DFT results

A free-standing 1.27 nm diameter [111] nanowire of Al (No. 225) (55 atoms/cell) was studied in RPBE on rescaled r²SCAN geometries (remark: not checked against measurements), where its excess energy over the bulk crystal (0 K) equals 0.297 eV/atom and its excess energy per nominal surface area (0 K) equals 0.92 J/m². gaseous Hf(MeCp) (name: (methylcyclopentadienyl)hafnium) was studied in r²SCAN-D4//ωB97X-D3(BJ) (remark: not checked against measurements), where its vertical ionization energy equals 5.84 eV and its vertical electron affinity equals 0.40 eV. Se on O's site in α-Al2O3 (R-3c) (net spin 0 μB at charge +6 and 1 μB at charge +5) was studied in HISS (remark: it has rearranged away from the named sites; an unsure charge correction), where its mass-weighted displacement ΔQ between the charge states (+6/+5) equals 4.39 amu^½ Å and its largest displacement of an atom between the charge states (+6/+5) equals 0.62 Å. The reaction N-H* + SiH3(NiPr2) → N-SiH3* + HNiPr2 (first ligand exchange) on β-Si3N4 (0001) surface with NH2 and NH densities of 6.0 and 6.0 nm⁻², respectively (1.50 nm² supercell) was studied in HSE06-D3(BJ)//r²SCAN+rVV10 (remark: r2SCAN+rVV10 missed its lab check on barriers), where its activation barrier (from the adsorbed state) equals 1.35 eV, its transition-state energy (relative to the separated reactants) equals 0.75 eV, its reverse barrier (from the adsorbed products) equals 1.57 eV and its overall barrier (largest rise from any state to a later one, desorption included) equals 1.35 eV. Within LAK on r²SCAN geometries, an O atom (bonded to 3 In; to 4 In without the defect; 3.95 Å from the defect) at interstitial H (charge +1; as a hydroxyl; nearest metals In at 2.6 Å, In at 2.6 Å, In at 3.0 Å, In at 3.1 Å and In at 3.2 Å) in amorphous In-Ga-Zn-O (In:Ga:Zn = 10:1:1) (remark: such values missed their lab check; a learned potential made the glass; includes a lasting rearrangement of the glass) is found to have a quadrupole coupling C_Q of ¹⁷O of 2.82 MHz. Within rev-vdW-DF2, the reaction MoOCl3* + Si* → MoOCl2* + SiCl* on Mo(110) (remark: this method puts whole depositions too far uphill) is found to have a reaction energy (each species adsorbed separately) of 0.50 eV. The reaction Ru(tmm)(CO)3 → Ru(tmm)(CO)2* + CO (Ru(tmm)(CO)3 = tricarbonyl(trimethylenemethane)ruthenium) on methylated a-SiO2 representing SiOCH, with surface densities of 2.8 nm⁻² for Si-CH3 and 1.4 nm⁻² for OH (surface cell area 1.45 nm²) was studied in rev-vdW-DF2//r²SCAN+rVV10 (remark: r2SCAN+rVV10 missed its lab check on barriers; one patch of a glass that a learned potential made; the slab may have a lower form), where its activation barrier (from the adsorbed state) equals 1.76 eV and its transition-state energy (relative to the separated reactants) equals 1.21 eV. An O atom (bonded to 2 In and 1 Ga; 3.89 Å from the defect) at an O vacancy (charge +2; the missing O was bonded to 3 In and 1 Zn; nearest metals In at 1.8 Å, Zn at 2.2 Å, In at 2.4 Å, In at 2.6 Å and Zn at 3.3 Å) in amorphous InGaZnO4 (cooled at 270 K/ps) was studied in HSE06 on r²SCAN geometries (remark: such values missed their lab check; a learned potential made the glass; includes a lasting rearrangement of the glass), where its quadrupole coupling C_Q of ¹⁷O equals 6.27 MHz. Within DFT (r2SCAN), an O atom (bonded to 3 In and 1 Ga; 3.07 Å from the defect) at interstitial H (charge -1; as H on metal; nearest metals In at 1.8 Å, Ga at 2.2 Å, Ga at 2.7 Å, Zn at 3.1 Å and In at 3.1 Å) in amorphous In-Ga-Zn-O (In:Ga:Zn = 1:2:1) (remark: such values missed their lab check; a learned potential made the glass; usually not the lowest form at this charge) is found to have a quadrupole coupling C_Q of ¹⁷O of -1.46 MHz and a field-gradient asymmetry η of 0.66. Within ωB97X-D3(BJ), the gas-phase reaction Ti(N(CH3)2)4 + SiH(NH2)3 → TiH(N(CH3)2)3 + Si(NH2)3(N(CH3)2) (second reactant: a molecular model of a hydride on nitride; surface modeled: silicon nitride) is found to have a Ti-N distance (reacting bond in the first reactant) of 1.90 Å, a Ti-N Mayer bond order (reacting bond in the first reactant) of 0.96, a Hirshfeld charge on the Ti in the first reactant of 0.51 e, a Si-H distance (reacting bond in the second reactant) of 1.49 Å, a Si-H Mayer bond order (reacting bond in the second reactant) of 0.95 and a Hirshfeld charge on the Si in the second reactant of 0.42 e. the reaction Rh(EtCp)(chd)* + O* → Rh(cyclo[C(CHCH3)CHCHCHCH])(chd)* + OH* on Rh(111) (chd: 1,3-cyclohexadiene) was studied in harmonic transition-state theory on optB88-vdW//rev-vdW-DF2 (remark: the same calculation in rev-vdW-DF2 missed its lab check on barriers), where its log10 of the forward rate constant in s⁻¹ (200 °C, per site at unit coverages) equals 2.8, its log10 of the forward rate constant in s⁻¹ (300 °C, per site at unit coverages) equals 4.6, its log10 of the forward rate constant in s⁻¹ (400 °C, per site at unit coverages) equals 5.9 and its log10 of the backward rate constant in s⁻¹ (300 °C, per site at unit coverages) equals -10.4. Within LAK on r²SCAN geometries, a Zn atom (with a share of the trapped electrons; neighbours O at 1.92, 1.99 and 2.13 Å; nearest metal Zn at 2.39 Å; 1.83 Å from the defect) at an O vacancy holding one H (charge -1; as H on metal; the missing O was bonded to 1 In and 3 Zn; nearest metals Zn at 1.5 Å, Zn at 1.7 Å, Zn at 1.8 Å, Zn at 2.6 Å and Zn at 2.9 Å) in non-crystalline In-Zn oxide of metal composition In:Zn = 1:3 (remark: such values missed their lab check; a learned potential made the glass; metals trap two of the electrons, and in HSE06 such forms are almost never as stable as charge +1) is found to have a quadrupole coupling C_Q of ⁶⁷Zn of 25.2 MHz and a field-gradient asymmetry η of 0.68. the aqueous cleavage of the Ge-O bond of Ge(OH)3-OSiH3 (a cluster model of SiGe's oxide) by water (3 further explicit waters, in pure water, associative path) was studied in ωB97M-V/C-PCM//B3LYP-D4 (remark: this method missed its lab check), where its Gibbs energy of the reactant complex relative to the separated reactants (25 °C) equals 14.6 kJ/mol, its Gibbs energy of the first transition state relative to the separated reactants (Ge-O forms, 25 °C) equals 25.6 kJ/mol, its Gibbs energy of the first intermediate relative to the separated reactants (adduct, 25 °C) equals 28.7 kJ/mol, its Gibbs energy of the second intermediate relative to the separated reactants (adduct, 25 °C) equals 55.4 kJ/mol, its Gibbs energy of the third intermediate relative to the separated reactants (adduct, 25 °C) equals 40.9 kJ/mol and its Gibbs energy of the product complex relative to the separated reactants (25 °C) equals 28.0 kJ/mol. Within PBE0-D3(BJ), the gas-phase reaction ZnCl2(NCMe) → ZnCl2 + MeCN (NCMe: acetonitrile) (remark: not checked against measurements) is found to have a bond dissociation enthalpy at 298 K of 57.6 kJ/mol and a reaction entropy at 298 K and 1 bar of 91 J/(mol K). an isolated neutral Pd–Tl atom pair (spin treatment: unrestricted, state: lowest found) was studied in scalar-relativistic r²SCAN, where its expectation value of S² (1.5 Å apart) equals 0.76, its expectation value of S² (1.6 Å apart) equals 0.76, its expectation value of S² (1.8 Å apart) equals 0.76, its expectation value of S² (2 Å apart) equals 0.76, its expectation value of S² (2.2 Å apart) equals 0.76 and its expectation value of S² (2.4 Å apart) equals 0.76. Ge-substituted Pca2₁ Hf0.5Zr0.5O2, 6.25% of cation sites ((001) film, -3% biaxial strain, Hf15Zr15Ge2O64 SQS cell, single domain, axis 1 = long axis, axis 3 ∥ P (fluorite reference)) was studied in DFT (LDA) (remark: not checked against measurements), where its piezoelectric constant e31 equals -0.74 C/m², its piezoelectric constant e32 equals -1.72 C/m², its piezoelectric constant e15 equals -0.05 C/m² and its piezoelectric constant e24 equals 0.75 C/m². Within transition-state theory on rev-vdW-DF2//r²SCAN+rVV10, the reaction Hf(OtBu)4 → Hf(OtBu)3* + OtBu* (Hf(OtBu)4 = tetrakis(tert-butoxo)hafnium) at a full inhibitor layer of ethanol (bound by EtOH → C2H5O* + ½ H2; 6.7 per nm²), less one molecule per cell, on bare W(110) surface (1.48 nm² periodic slab, gas held at 10 Pa) (remark: not checked against measurements; a higher saddle may lie on the way; an inhibitor lifts off the surface, over an unknown barrier; from a constrained structure, not a true saddle; includes a rearrangement of the surface; the inhibitors move aside, over an unknown barrier; the reference layer relaxed to a lower form; with estimated vibrations) is found to have a log10 of the rate constant of the reaction from the adsorbed state in s⁻¹ (250 °C) of -9.4. Within hybrid DFT (HSE06), interstitial H near the interface of pseudomorphic Si0.5Ge0.5 on Si(001) (0.0 Å into the Si from interface 1, bonded to 1 Ge + 1 Si at charge +1, bonded to 1 Si at charge -1) (remark: one site in one model; this method missed its lab check) is found to have a transition level above valence band of Si0.5Ge0.5 (+1/-1) of 0.22 eV, a transition level below conduction band of Si0.5Ge0.5 (+1/-1) of 0.52 eV, a transition level above valence band of Si (+1/-1) of 0.73 eV and a transition level below conduction band of Si (+1/-1) of 0.40 eV. Within DFT (r2SCAN), an O atom (bonded to 1 In and 2 Ga; 2.99 Å from the defect) at an O vacancy holding one H (charge +1; as H on metal; the missing O was bonded to 1 In and 2 Ga; nearest metals Ga at 1.9 Å, In at 2.5 Å, Ga at 2.9 Å, Ga at 2.9 Å and Ga at 3.3 Å) in amorphous In-Ga-Zn-O (In:Ga:Zn = 1:4:1) (remark: not checked against measurements; a learned potential made the glass; without the cell's charged background, about 0.2 eV higher per unit of positive charge; with the core hole its sign may differ) is found to have an initial-state O 1s binding-energy shift (relative to its element's mean in the defect-free film) of -0.34 eV and an initial-state O 1s binding-energy shift (relative to the same atom without the defect) of -0.06 eV. The etch step (*Ge)(*GeH)2GeH + HF(g) → (*GeH)2GeHF + *GeH (HF breaking the Ge-Ge back bond) on Ge(110):H (1 H per top Ge) (cell area 1.36 nm²) was studied in transition-state theory on rev-vdW-DF2//r²SCAN+rVV10 (remark: r2SCAN+rVV10 missed its lab check on barriers), where its log10 of the rate of crossing the barrier in s⁻¹ (from the gas at 1 Torr, per free site, 25 °C) equals -21.2, its log10 of the rate of crossing the barrier in s⁻¹ (from the gas at 1 Torr, per free site, 250 °C) equals -10.7, its log10 of the rate of crossing the barrier in s⁻¹ (from the gas at 1 Torr, per free site, 600 °C) equals -5.0 and its log10 of the rate constant of crossing the barrier in s⁻¹ (from the adsorbed state, 25 °C) equals -14.4. When HgPd (P4/mmm) is measured, a = 3.027, c = 3.697 Å (296 K, powder XRD). Within RPBE, potarite (HgPd) (No. 123) is found to have a lattice constant a of 3.112 Å and a lattice constant c of 3.847 Å. Within r²SCAN+rVV10, a substrate-free HfO2 film with a thickness of 8 cation layers, cut parallel to the (010) plane of the polar Pca21 crystal (uncapped clean surfaces, c-axis polar) (remark: this method missed its lab check) is found to have a change from the bulk in the spacing between cation layers 1 and 2 (counted from the surface, mean of both faces) of -3.4 %, a change from the bulk in the spacing between cation layers 2 and 3 (counted from the surface, mean of both faces) of 0.2 %, a change from the bulk in the spacing between cation layers 3 and 4 (counted from the surface, mean of both faces) of -0.4 % and a change from the bulk in the spacing between cation layers 4 and 5 (counted from the surface, mean of both faces) of 0.1 %. Within DFT (r2SCAN), Ru (No. 194) (under (0001)[1-100] shear, all other stress components relaxed) is found to have a distance between the Ru-Ru neighbours that the load stretches most (at 14% shear strain) of 2.940 Å and a distance between the Ru-Ru neighbours that the load stretches most (at 17.5% shear strain) of 3.120 Å. the gas-phase reaction Ni(dmap)2 + H2 → NiH(dmap) + Hdmap (dmap: 1-dimethylamino-2-propoxo) was studied in transition-state theory on r²SCAN-D4//PBE0-D3(BJ) (remark: not checked against measurements; the saddle lies below the separated products; a ground state's spin is unsure; the products need a change of spin; oxidative addition wasn't searched), where its log10 of the rate per molecule in s⁻¹ under 100 Pa of the co-reactant (200 °C) equals -9.1, its log10 of the rate per molecule in s⁻¹ under 100 Pa of the co-reactant (300 °C) equals -6.8 and its log10 of the rate per molecule in s⁻¹ under 100 Pa of the co-reactant (400 °C) equals -5.2. The reaction B2H6(g) → BH3* + BH3(g) (dissociative adsorption) at the two atoms of one dimer (bare Si and bare Si) on Si(001) 2×1 surface, H-terminated away from the reaction site, with one Ga atom immediately beneath the site (2.36 nm² supercell) was studied in RPBE//r²SCAN+rVV10 (remark: r2SCAN+rVV10 missed its lab check on barriers; a lower path may exist; no saddle was found), where its activation barrier (from the adsorbed state) equals 1.09 eV and its overall barrier (largest rise from any state to a later one, desorption included) equals 1.29 eV. A Si atom (bonded to 1 H at 1.50 Å, 1 O at 1.75 Å and 3 Si at 2.35 to 2.54 Å; bonded to the added H; 0.4 Å into the Si from the interface) at interstitial H (charge -1; 0.6 Å into the amorphous SiO2 from the interface) in a stack of SiO2 on (111) silicon was studied in PBEsol ΔSCF on HSE06 geometries (remark: atoms' shifts narrowly missed their lab check; one small model of the interface; the frozen core made Si's shifts 12% too large in test molecules), where its core-level Si 2p binding-energy shift (relative to the same atom without the defect) equals -0.82 eV, its initial-state part of the Si 2p shift (relative to the same atom without the defect) equals -0.83 eV and its final-state (screening) part of the Si 2p shift (relative to the same atom without the defect) equals 0.01 eV. the gas-phase reaction ZnCl(StBu) → ZnCl + StBu was studied in PBE0-D3(BJ), where its Zn-S distance to the leaving ligand in the reactant equals 2.132 Å, its total Wiberg-Mayer bond order to the leaving ligand equals 0.64, its relaxed force constant of the bond that breaks equals 226 N/m, its Bader charge on the leaving ligand in the reactant equals -0.37 e and its electronic dissociation energy to unrelaxed fragments equals 332 kJ/mol. Within scalar-relativistic PBE0, an isolated neutral Nb–Sb atom pair (most stable electronic state found, E = 0 for the dissociated atoms) (remark: not checked against measurements) is found to have an interaction energy (0.8 Å apart) of 602.3 eV, an interaction energy (0.9 Å apart) of 374.7 eV, an interaction energy (1 Å apart) of 243.5 eV, an interaction energy (1.1 Å apart) of 162.5 eV, an interaction energy (1.2 Å apart) of 109.6 eV and an interaction energy (1.3 Å apart) of 74.08 eV. Within DD-r²SCAN, Cu on Hf's site in HfZrO4 (Pc) (net spin 1 μB at charge -2 and 0 μB at charge -3) (remark: such values missed their lab check) is found to have a relaxation energy (charge -2, from the geometry of charge -3) of 1.37 eV, a Huang Rhys factor (charge -2, from the geometry of charge -3) of 43, an effective phonon energy (charge -2, along the -2/-3 configuration coordinate) of 27 meV, a relaxation energy (charge -3, from the geometry of charge -2) of 1.06 eV, a Huang Rhys factor (charge -3, from the geometry of charge -2) of 41 and an effective phonon energy (charge -3, along the -2/-3 configuration coordinate) of 21 meV. Si-site Cu in 4H-CSi (4H polytype, charge state -1, S = 1, at the hexagonal Si site, approximately C_3v symmetry) was studied in hybrid DFT (HSE06) (remark: not fully relaxed), where its net spin on all the C atoms equals 1.29 electrons, its net spin on all the Cu atoms equals 0.59 electrons and its net spin on all the Si atoms equals 0.12 electrons. Co in an interstitial position in Nb (No. 229) was studied in RPBE on r²SCAN geometries (remark: not checked against measurements), where its solution energy (against bulk Co) equals 1.97 eV. Within DFT (r2SCAN), a 180° domain wall on the (100) plane of Pca2_1 Hf0.5Zr0.5O2 (with the tetragonal pattern reversed and the polar layers shifted by half a cell, cations ordered in planes that alternate along c) (remark: not checked against measurements) is found to have a change in polarization across the wall (with oxygen staying in its cation tetrahedron) of 103.7 μC/cm².